r2SCAN predicts that PbP in P4/mmm has an electronic density of states near the Fermi level (within about 0.2 eV) of 0.513 states/eV per atom.

r2SCAN gives Hf2Ta3NbC6 in Pm (-2% biaxial strain in the (001) plane) a largest Nb–ligand distance in the first coordination shell of 2.238 angstrom and a strain perpendicular to the (001) plane of 1.245 %.

MS2 gives Ta4CoNi3Si4 in Pm (remark: doubtful: the average over energy may be far from the value at the Fermi level itself, and can even change the other way) an electronic density of states near the Fermi level (within about 0.4 eV) of 0.534 states/eV per atom.

PET-OMat-S (machine-learned potential) predicts that ZrTaSiGe in Pmm2 (+1% biaxial strain in the (010) plane) has a V/N of 17.8 Å³/atom.

PBEsol predicts that MgSnO2 in Pmc21 has a ρ of 4.302 g cm⁻³, a mean NN distance of 1.977 angstrom, a lattice parameter a of 3.341 angstrom, a length of lattice vector b of 7.856 angstrom, a c-axis lattice parameter of 5.147 angstrom and a mean Sn-site bond distance (CN = 4) of 2.445 angstrom.

SCAN gives GaB5N6 in P-62m (biaxial ε_∥ = -2.4%, (11-20) plane) a direction-averaged hole mass m_h (harmonic mean) of 0.971 m0.

PBE gives rock-salt MgSe in Fm-3m (remark: without LO-TO splitting) a highest optical phonon frequency at Γ of 174 cm-1.

GW (G₀W₀@LDA) gives TiO2 in P42/nmc (in the unit cell of ZrO2) a calculated minimum vertical band gap of 3.104 eV. In experiments on unstrained TiO2 (anatase, I41/amd), the smallest direct gap is 3.5 eV.

PBE predicts that SnHfO4 in Cmmm has a calculated E_gap of 2.20 eV.

PBE+U predicts that Ag2MnGeO4 in Pc has an E_form of -1.41 eV per atom.

CHGNet 0.3.0 (machine-learned potential) predicts that TiOS in F-43m has a V/N of 13.5 Å³/atom.

PBEsol predicts that Zn2SiO4 in Pbam (remark: without LO-TO splitting) has a highest optical phonon frequency at Γ of 793 cm-1.

rev-vdW-DF2 gives SnBeS2 in P4mm a ρ of 3.867 g cm⁻³, a mean NN distance of 2.385 angstrom, a lattice parameter a of 4.533 angstrom, a c-axis lattice parameter of 4.010 angstrom and a mean Be-site bond distance (CN = 4) of 2.268 angstrom.

MACE-MPA-0 (machine-learned potential) gives LaScTa2O8 in Cm a V/N of 13.9 Å³/atom.

PET-MAD-S 1.6 (machine-learned potential) predicts that GeSc2Se2Te2 in R3m (remark: without LO-TO splitting) has a highest optical phonon frequency at Γ of 259 cm-1.

PBE predicts that Ni2GeSi in Pmn21 (-2.4% uniaxial strain along [001]) has a calculated E_gap of 0.00 eV.

MACE-MPA-0 (machine-learned potential) predicts that B2 NiAl (under 3 GPa) (remark: without LO-TO splitting) has a highest optical phonon frequency at Γ of 287 cm-1.

rSCAN predicts that Cu2ScGaO4 in P-3m1 has an effective mass of electrons of 0.48 m0.

HSE06 predicts that AlTaO4 in Pbcn (+0.5% biaxial strain in the (001) plane) has a calculated E_gap of 4.92 eV.

PBEsol gives Sc2AlN3 in P-3m1 (+1% [11-20] uniaxial strain) a lattice parameter a of 3.080 angstrom, a c-axis lattice parameter of 14.95 angstrom, a ρ of 4.271 g cm⁻³, a mean NN distance of 2.145 angstrom, a smallest first-neighbour distance of nitrogen of 2.087 angstrom and a largest N–ligand distance in the first coordination shell of 2.216 angstrom.

PBEsol gives K4CuCrS4 in I222 (biaxial ε_∥ = -1%, (001) plane) a largest S–ligand distance in the first coordination shell of 2.338 angstrom and a strain perpendicular to the (001) plane of 0.960 %.

LAK predicts that AuCuAl2O4 in P-6m2 has a calculated minimum vertical band gap of 2.628 eV.

r2SCAN gives Sr2BiNbO6 in P4/mmm (under 20 GPa) an electronic density of states near the Fermi level (within about 0.2 eV) of 0.138 states/eV per atom.

PBEsol gives InGa2As3 in I-4m2 a V/N of 24.5 Å³/atom.

LDA predicts that 2H-SnS2 in P-3m1 (biaxial ε_∥ = +0.8%, (0001) plane) has a direction-averaged hole mass m_h (harmonic mean) of 0.599 m0, a strain energy of 1.121 meV per atom and a mean in-plane normal stress in the tension-positive convention of 1.050 GPa.

r2SCAN predicts that SnSi2CGe2 in I-4m2 (biaxial ε_∥ = -1.6%, (001) plane) has a V/N of 18.7 Å³/atom.

r2SCAN+rVV10 gives Tl2PBr in P4/mmm (in the unit cell of Sc2PBr) a calculated E_gap of 0.00 eV.

PBEsol gives TaSbO5 in Pmmm a ρ of 6.576 g cm⁻³, a mean NN distance of 1.939 angstrom, a lattice parameter a of 3.843 angstrom, a length of lattice vector b of 3.847 angstrom, a c-axis lattice parameter of 13.08 angstrom and a mean Sb-site bond distance (CN = 6) of 1.986 angstrom.

HSE06@PBE predicts that AlAs (ε_biax = -3% in the (001) plane, all other strains zero) has a calculated E_gap of 1.89 eV. When unstrained AlAs (F-43m) is measured, the band gap is 2.16 eV.

PBEsol gives Sr2TiMnO6 in P4/mmm (+2.4% axial strain along [110] at fixed cross-section) (remark: not the ground state) a largest local magnetic moment (spin contribution) of 2.341 Bohr magnetons, a strain energy of 6.394 meV per atom and an applied uniaxial stress (σ > 0 for tension) of 7.543 GPa.

LDA gives InAuPdSn in F-43m an E_form of -0.05 eV per atom.

r2SCAN gives TaMoS2Te2 in P3m1 (+2.4% biaxial strain in the (0001) plane) an electronic density of states near the Fermi level (within about 0.2 eV) of 0.515 states/eV per atom.